Simulation summary

crystal; symmetry; case; theory; atomic volume [Å³ per atom]; measured
orthorhombic Cd2HgZnSeTe3; Pmm2; -; PET-OMat-S (machine-learned potential); 33.1; -
cubic Cu3BiSe4; P-43m; -; MACE-MPA-0 (machine-learned potential); 24.0; -
trigonal Cu2Au2Sn; P3m1; -; PET-MAD-S 1.6 (machine-learned potential); 17.4; -
orthorhombic MnFe5PtNi; Amm2; -; GAM; 13.0; -
cubic SnS2; Fd-3m; -; SevenNet-l3i5 (machine-learned potential); 24.4; -
Ga4Al2N5P; Cm; at 2 GPa; SevenNet-l3i5 (machine-learned potential); 12.4; -
tetragonal Co2PdSi2; P4/mbm; biaxial ε∥ = -1.2%, (100) plane; PBEsol; 11.3; -
triclinic C8H9NOS; P-1; external pressure of 1.5 GPa; MACE-MPA-0+D3(BJ) (machine-learned potential); 10.0; C8H9NOS (P-1) at ambient pressure: volume 10.35 Å³/atom (223 K, diffraction)
tetragonal Li2MgSiTe4; I-4; -; PBEsol; 30.1; -
orthorhombic MnSn6; Cmcm; external pressure of 1 GPa; r²SCAN; 25.0; -
rhombohedral Hg8SeTe7; R3m; -; Stillinger-Weber (force field); 33.0; -
orthorhombic PtPd3Ni2Si3; Amm2; biaxial ε∥ = +0.75%, (001) plane; r²SCAN; 13.3; -
rhombohedral AgGaS2; R-3m; -; MS-PBEl; 20.8; AgGaS2 (I-42d): volume 21.30 Å³/atom (diffraction)
triclinic C20H16Br2; P-1; -; rVV10; 10.2; volume 10.60 Å³/atom (133 K, diffraction)
tetragonal Bi2O2Te; I4/mmm; -; HSE06; 20.0; -
tetragonal PdInSn4; P4/mmm; -; r²SCAN; 26.3; -
rhombohedral Zn3InAlSe6; R3; biaxial ε∥ = +3%, (0001) plane; MACE-MPA-0 (machine-learned potential); 26.9; -
tetragonal Zr4MoN4; I4/m; -; r²SCAN; 12.8; -
HgZn2S2Se; P3m1; -; Stillinger-Weber (force field); 22.3; -
cubic CsNa2Sb; Fm-3m; -; HSEsol; 31.7; -
Cu2ZnSnS4; I-4; -; PBEsol; 19.4; volume 20.02 Å³/atom (293 K, diffraction)
tetragonal RbMg4Sb3; P4/mmm; uniaxial strain ∥ [001]: -0.5%; HSE06; 31.3; -
hexagonal Ti6NiAs2; P-62m; -; PBEsol; 15.2; -
monoclinic HfZrTaS6; Cm; -; HSE06+D3(BJ); 20.0; -